DFT results

Al5 Co1 Ni3 Pt1 in I4mm by DFT (r2SCAN) -> mean atomic volume 12.2 Å3/atom
half-Heusler ErNiBi by DFT (PBEsol) -> mean atomic volume 21.7 Å3/atom
Al1 As2 In2 P1 in Pm, +1% uniaxial strain along [001] by MACE-MPA-0 (machine-learned potential) -> mean atomic volume 26.5 Å3/atom
ordered Mg0.25Cd0.75Te in I-42m, -1.5% biaxial strain in the (110) plane by DFT (r2SCAN) -> mean atomic volume 34.3 Å3/atom
Mg1 Pd5 Sn1 in P4/mmm by BLYP -> mean atomic volume 18.4 Å3/atom
ScFeGe in I4/mmm, no spin by SOGGA11 -> mean atomic volume 17.1 Å3/atom
D019 Fe3Ge in P63/mmc, -1.2% uniaxial strain along [0001] by DFT (PBEsol) -> mean atomic volume 11.5 Å3/atom; vs expt.: unstrained Fe3Ge (P63/mmc): volume = 12.21 Å³/atom (diffraction)
Ga5 Pt1 U1 in P4/mmm by DFT (PBEsol) (remark: not the ground state) -> mean atomic volume 17.7 Å3/atom
La4InGaN2 in P-6m2 by DFT-LDA -> mean atomic volume 23.1 Å3/atom
Mg3La3Pt2Pd in P-62m, +1% biaxial strain in the (0001) plane by DFT (r2SCAN) -> mean atomic volume 23.8 Å3/atom
rock-salt YAs in Fm-3m by DFT (r2SCAN) -> mean atomic volume 24.7 Å3/atom; vs expt.: volume = 24.21 Å³/atom (diffraction)
Cs1 I3 Mn1 in Pm-3m by DFT (r2SCAN) -> mean atomic volume 39.5 Å3/atom; vs expt.: Cs1 I3 Mn1 (P63/mmc): volume = 40.42 Å³/atom (diffraction)
S2 Se4 Sn2 Zr1 in Cm, at 4 GPa by optPBE-vdW -> mean atomic volume 23.7 Å3/atom
Fr2KAlCl6 in Fm-3m by DFT (r2SCAN) -> mean atomic volume 30.6 Å3/atom
N4 W1 Zr4 in I4/m by DFT (PBEsol) -> mean atomic volume 12.4 Å3/atom
H3 Nb2 Se6 Ta1 in Cm, Cm order with 67% unlike pairs by rVV10 -> mean atomic volume 17.4 Å3/atom
C1 Ge1 W4 in P2/c by PET-MAD-S 1.6 (machine-learned potential) -> mean atomic volume 15.4 Å3/atom
C7H3F2Bi in P21/m by rVV10 -> mean atomic volume 13.4 Å3/atom
Au4InSb3 in Cmmm by DFT (PBEsol) -> mean atomic volume 22.5 Å3/atom
Ge4Si5C3 in Pm, at 4 GPa by GFN1-xTB (tight binding) -> mean atomic volume 16.7 Å3/atom
alpha-O in C2/m by HSE06+D3 -> mean atomic volume 18.9 Å3/atom
C1 Se2 in P42/mnm, at 3 GPa by SCAN+rVV10 -> mean atomic volume 23.8 Å3/atom
S1 Sb1 in P-3m1, +1% biaxial strain in the (0001) plane by PET-OMat-S+D3(BJ) (machine-learned potential) -> mean atomic volume 25.1 Å3/atom
C1 Ge10 Si1 in Cm, at 4 GPa by DFT (PBEsol) -> mean atomic volume 19.5 Å3/atom